Simulation summary

r2SCAN predicts that the (001) face of Sr2MgWO6 (strontium magnesium tungsten oxide) (P2_1/c) has a surface energy of 1.3 J/m². r2SCAN predicts that monoclinic HfF4 has a shear modulus of 87 GPa and a Young's modulus of 218 GPa. r2SCAN gives Ta2NiRh5 intermetallic (Pbam) a mean energy of a set of vacancies of 2.40 eV. HSE06 predicts that SnGa4Sb2Se (I-4) has a calculated least direct gap of 0.44 eV and a calculated band gap with spin-orbit coupling of 0.24 eV. r2SCAN+U gives Mn7Si3O14 (P2_1) a largest atomic moment of 4.24 μB, a magnetisation of 0.00 T and a lead of parallel spins over the best other order of -14 meV per magnetic atom. r2SCAN predicts that Ta4Nb2W3 intermetallic (I4/mmm) has a calculated band gap of 0.0 eV. r2SCAN+rVV10 predicts that CdOHCl (P6_3mc) has a volume of 15 Å³ per atom. As measured, CdOHCl (P63mc) has a volume of 14.87 Å³/atom (diffraction). r2SCAN predicts that B2 RhY (Pm-3m) has a formation energy of -0.9 eV per atom. In experiments on RhY (Pm-3m), the formation enthalpy is -152.2 kJ/mol (powder, direct synthesis calorimetry at 1473 K). r2SCAN predicts that In3GeO6 (Cmc2_1) has a formation energy of -1.7 eV per atom. r2SCAN+rVV10 predicts that InSnSe3 (P-31m) has a density of 5.62 g/cm³, an energy above competing phases of 84 meV/atom and a cohesive energy of 3.32 eV/atom. r2SCAN predicts that the (103) face of HfMoAl intermetallic (Imma) has a work function of 4.4 eV. r2SCANh predicts that Ag3La12NaGe4S28 (P3) has a volume of 23 Å³ per atom.